C2H12FeN10O6 (P-1): calculated and measured properties

### Volume
| source | value | notes |
|---|---|---|
| r2SCAN+rVV10 | 8.95 Å³/atom | calculated |
| measured | 9.81 Å³/atom | 273 K, diffraction |